Calculated properties

- LaGd3O6 (space group Pm): PBEsol0 computed largest energy gap near the Fermi level 5.943 eV, computed HOMO-LUMO gap 5.943 eV, largest on-site spin moment 6.860 μ_B
- Si2C (space group Pm): DFT (PBEsol) length of lattice vector a 6.833 Å, unit-cell edge length b 2.832 Å, c lattice constant 8.432 Å, volumetric mass density 2.891 g/cm^3, avg. NN distance rNN 1.899 Å, conventional unit cell angle β 106.3 deg
- MgPbO2 (space group P4mm), sheet, 2 layers: DFT-LDA (remark: doubtful) ionization potential 4.3 eV
- Sn3PbGe4Si4 (space group P1): PET-MAD-S 1.6 (machine-learned potential) S-wave velocity of the polycrystalline material 2.443 km s⁻¹, θD^el 274.0 K
- WTi3C4 (space group #166), neutral vacancy on the carbon sublattice (next to 3 Ti and 3 W), pure-element reservoirs, 32-atom supercell: PET-MAD-S 1.6 (machine-learned potential) defect formation energy 0.1 eV
- Fe3InC (space group #221), aluminum-on-indium substitution, dopant: Al, 25%: SCAN DOS within ~0.4 eV of EF 0.723 states/eV per atom, spin polarization near the Fermi level -46.90 %, total spin moment per cell 22.99 μ_B, largest on-site spin moment 2.063 μ_B
- ordered Mg0.6Zn0.4O (space group #166), copper-on-magnesium substitution (site 2 of 2), 1 out of 12: MACE-MPA-0 (machine-learned potential) ΔE_sub 4.8 eV
- AlAs (space group #36): DFT (PBEsol) atomic volume 23 A^3/atom [measured: AlAs (F-43m): volume = 22.67 Å³/atom (diffraction)]
- InGa2N3 (space group #186), aluminum-on-gallium substitution (site 2 of 2), 1 out of 12: DFT (PBEsol) ΔE_sub -1.6 eV
- zinc-blende GaSb(110) slab, 10.8 Å thick layer: DFT (PBEsol) surface energy γ 0.6 J/m²
- rutile ZnF2, neutral native fluorine interstitial, 24-atom cell, F-rich growth conditions: SevenNet-l3i5 (machine-learned potential) defect formation energy 1.2 eV
- TaWSSe3 (space group #156), neutral native selenium interstitial, pure-element reservoirs, 24-atom supercell: MS2 (remark: doubtful: it includes the strain energy of another functional's geometry) defect formation energy 2.8 eV
- InGa2P3 (space group #4), neutral vacancy on the indium sublattice, simulation box of 24 atoms: vdW-DF-cx (remark: doubtful: the moment doesn't fit the electron count, so bands are partly filled on this k-mesh) total spin moment per cell 0.619 μ_B, largest on-site spin moment 0.122 μ_B
- Sn2GeSi (space group Pmm2), As substituting for Sn (next to 2 Ge and 2 Sn), 12.5% As: DFT (r2SCAN) DOS within ~0.4 eV of EF 0.156 states/eV per atom
- alpha-cristobalite SiO2 (space group P41212), (001) surface, 8.8 Å film: DFT (r2SCAN) (remark: doubtful: it includes the strain energy of another functional's geometry) surface energy γ 2.2 J/m² [measured: SiO2 (amorphous): mean surface energy = 0.26 J/m² (siloxane (Si-O-Si) surface)]
- ordered Mo0.75W0.25Se1.5Te0.5, two-dimensional structure: DFT (PBE) harmonic average of the effective mass of holes over crystal directions 0.596 m_0
- ZnSiN2 (space group P3m1), (11-20) surface, 6.1 Å film: HSE06@PBE ionization potential 6.4 eV
- α-GaN: DFT (PBEsol) length of lattice vector a 3.183 Å, c lattice constant 5.186 Å, volumetric mass density 6.110 g/cm^3, avg. NN distance rNN 1.946 Å, shortest interatomic distance d_min 1.946 Å [measured: a = 3.189, c = 5.184 Å (α), density = 6.1 g/cm³ (298 K)]
- Si2CGe (space group R3m), (11-20) surface, 5.3 Å film: DFT (PBE) surface energy γ 1.2 J/m²
- ordered Al0.2Ga0.8As (space group #82): DFT (PBEsol) computed largest energy gap near the Fermi level 0.735 eV, computed HOMO-LUMO gap 0.735 eV [measured: Al0.2Ga0.8As (alloy, F-43m): band gap = 1.7 eV (film, host layers of quantum well solar cell)]
- ZrO2(100) slab (space group #137), 5.4 Å thick layer: TPSS (remark: doubtful: it includes the strain energy of another functional's geometry) surface energy γ 1.6 J/m² [measured: ZrO2 (tetragonal, P42/nmc): mean surface energy = 0.9 J/m² (nanostructure, surface enthalpy, nanocrystalline samples, area from XRD crystallite size, oxide melt solution calorimetry)]
- lonsdaleite (C) (space group P63/mmc), (0001) surface, 8.3 Å film, hydrogen-capped: DFT (r2SCAN) electron affinity χ 0.5 eV
- GaNO4 (space group #82), cadmium-on-gallium substitution, 1 out of 4: HSE06@PBE computed largest energy gap near the Fermi level 5.062 eV, computed HOMO-LUMO gap 0.454 eV, total spin moment per cell 1 μ_B, largest on-site spin moment 0.083 μ_B
- ordered AgIn0.5Ga0.5Te2 (space group #82), tin-on-gallium substitution, 1 out of 4: DFT (r2SCAN) (remark: doubtful) total spin moment per cell 0.495 μ_B, largest on-site spin moment 0.078 μ_B